Formula, Method, Remark, Maximum zone-center phonon frequency (no LO-TO splitting) [1/cm], lab value
naquite (FeSi), r2SCAN meta-GGA, without LO-TO splitting, 489, "highest zone-centre phonon = 454 cm⁻¹ (cubic B20, single crystal, 4 K, far-infrared reflectivity)"